Pd3Si2 (R-3m), +1.2% biaxial strain in the (0001) plane | MACE-MPA-0 (machine-learned potential) | strain energy per atom: 1.699 meV/atom | average of the two in-plane principal stresses (tension taken as positive): 1.502 GPa
BaSrTa2O6 (P4/mmm, tetragonal) | LDA | calculated electronic band gap: 0.00 eV
InSb-IV (Cmcm, orthorhombic), -1.2% strain applied along the [100] axis | HSE06 | density of electronic states g(E) within roughly 0.4 eV on either side of the Fermi level: 0.298 states/eV per atom
Ca2Sn2SbP (P4mm, tetragonal) | HSE03 | calculated electronic band gap: 0.00 eV
IrNiCu (P3m1, trigonal), keeping the CoNiCu lattice | r2SCAN | magnetization M: 0.29 Bohr magnetons per atom
Mg4RhCu (P4/mmm, tetragonal) | HSE06 | density of electronic states g(E) within roughly 0.2 eV on either side of the Fermi level: 0.248 states/eV per atom
LaSr4 (R-3m, rhombohedral) | OFR2 | mean atomic volume: 48.8 Å³/atom
TiSiC2 (R3m), at 12 GPa | PBEsol | calculated E_g^dir: 1.368 eV
NO2 (Im-3, cubic) | HSE06+D3 | calculated E_g^dir: 4.606 eV
Y2H2ClI3 (P3m1, trigonal) | LDA | elastic tensor component C13: 8.91 GPa | elastic tensor component C33: 32.36 GPa | elastic tensor component C44: 7.24 GPa | Voigt-Reuss-Hill Poisson ratio ν_VRH: 0.248
Cd2GaPN4 (Pmn21, orthorhombic), keeping the Cd2InPN4 lattice | HSE06 | calculated E_g^dir: 1.680 eV
L12 NbRh3 | HSE06 | density of electronic states g(E) within roughly 0.2 eV on either side of the Fermi level: 0.366 states/eV per atom | average band velocity magnitude at E_F: 7.035 10⁵ m/s
HfHgTe2 (P3m1, trigonal) | LDA (remark: doubtful: it includes the strain energy of another functional's geometry) | ΔH_f: -0.46 eV/atom
YAg2Zn2 (I4/mmm, tetragonal) | SevenNet-l3i5 (machine-learned potential) | ΔH_f: -0.29 eV/atom
BaPbMgO2Br2 (Cm, monoclinic) | HSE06 | calculated electronic band gap: 3.80 eV
Sr3Ca3GeO8 (C2/m, monoclinic) | DD-r2SCANH | calculated electronic band gap: 4.88 eV
K2HfRuO6 (Fm-3m, cubic) | TM (remark: doubtful) | mean atomic volume: 12.7 Å³/atom
SrAg2Se2 (P-3m1) | vdW-DF3-opt1 | elastic tensor component C33: 88.17 GPa | elastic tensor component C44: 12.55 GPa | Voigt-Reuss-Hill Poisson ratio ν_VRH: 0.356 | longitudinal wave speed c_L in a polycrystal: 3.572 km/s | aggregate shear-wave velocity V_S: 1.689 km/s | elastic Debye temperature θ_D: 196.9 K
TiPdGe (F-43m, cubic) | vdW-DF2 | mean atomic volume: 19.2 Å³/atom; vs experiment: TiPdGe (P-62m): volume 15.52 Å³/atom (293 K, diffraction)
SrNiCuAl (R3m, rhombohedral) | PET-OMat-S (machine-learned potential) | ΔH_f: -0.31 eV/atom
Sr2Ca (I4/mmm, tetragonal) | HISS | average band velocity magnitude at E_F: 4.173 10⁵ m/s
Ra2BaSr3Se6 (Cm, monoclinic) | PBEsol (remark: doubtful: it relaxed to a cell whose proportions differ from the given one's by over 8%) | reciprocal of the direction-averaged inverse hole effective mass: 0.427 m_0 | G_Hill: 24.16 GPa | VRH Young's modulus: 60.64 GPa | frequency of the highest optical mode at Γ in the computed cell: 170.0 1/cm | ΔH_mix relative to RaSr2Se3 (P-3m1) and RaBa2Se3 (P-3m1): 5.013 meV/atom | Voigt-Reuss-Hill Poisson ratio ν_VRH: 0.255
TiAu4 (I4/m, tetragonal), (110)-plane biaxial strain: +0.8% | r2SCAN+D3(BJ)-ATM | strain energy per atom: 1.259 meV/atom | average of the two in-plane principal stresses (tension taken as positive): 1.476 GPa
GaAl2P2N (Imm2, orthorhombic) | HSE06 | calculated E_g^dir: 1.636 eV